Calculations on Hf$_4$C$_3$N (space group No. 166) with r²SCAN yield a calculated energy band gap of 0.00 eV.
Calculations on a random alloy of CuAlTe1.5Se0.5 (space group I-42d) with HSE06 yield a calculated energy band gap of 2.00 eV.
Calculations on a random mixed crystal of (Lu$_x$Sc$_{1-x}$)$_2$Si$_2$O$_7$ (x = 0.25) (space group No. 12) with HSE06 yield a calculated energy band gap of 6.44 eV.
With HSE06, we obtain for a random mixed crystal of MgTe$_{1-x}$Se$_x$ (x = 0.104) (space group No. 186) a calculated energy band gap of 3.25 eV.
Calculations on a random alloy of Mo0.872Sn0.128S2 (space group R3m) with HSE06 yield a calculated energy band gap of 0.17 eV.
With HSE06, we obtain for a random alloy of LaLu0.875Sc0.125O3 (space group Pnma) a calculated energy band gap of 6.15 eV.
Calculations on a random mixed crystal of V$_{2.25}$Cr$_{0.75}$S$_4$ (space group No. 12) with HSE06 yield a calculated energy band gap of 0.80 eV.
Calculations on C$_{20}$H$_4$F$_{10}$O$_6$ (space group No. 14) with r²SCAN+rVV10 yield a calculated energy band gap of 3.68 eV.
Calculations on a random mixed crystal of AgIn(Te$_{1-x}$Se$_x$)$_2$ (x = 0.75) (space group No. 122) with HSE06 yield a calculated energy band gap of 0.89 eV.
In the lab, ScVO4 (I41/amd) shows an optical gap of 3.49 eV (77 K, lowest band of the luminescence excitation spectrum). Calculations on zircon-type scandium vanadate with r²SCAN yield a calculated energy band gap of 3.02 eV.
Calculations on a random mixed crystal of Te$_x$Se$_{1-x}$O$_3$ (x = 0.75) (space group No. 167) with HSE06 yield a calculated energy band gap of 2.54 eV.
Calculations on NZP-type SrZr$_4$(PO$_4$)$_6$ with r²SCAN yield a calculated energy band gap of 5.21 eV.
Calculations on Ag$_2$Ti$_4$O$_9$ (space group No. 12) with r²SCAN yield a calculated energy band gap of 1.96 eV.
With HSE06, we obtain for a random mixed crystal of MgSi$_x$Ge$_{1-x}$N$_2$ (x = 0.875) (space group No. 33) a calculated energy band gap of 5.35 eV.
Calculations on a random mixed crystal of Ag$_3$As$_{0.5}$P$_{0.5}$O$_4$ (space group No. 218) with HSE06 (remark: The cell didn't keep the structure that is given, since the atoms of one kind of site moved 0.28 Å together, so its values are those of a distorted form) yield a calculated energy band gap of 1.70 eV.
With HSE06, we obtain for a random alloy of Gd0.625Sc0.375AlO3 (space group Pnma) a calculated energy band gap of 6.42 eV.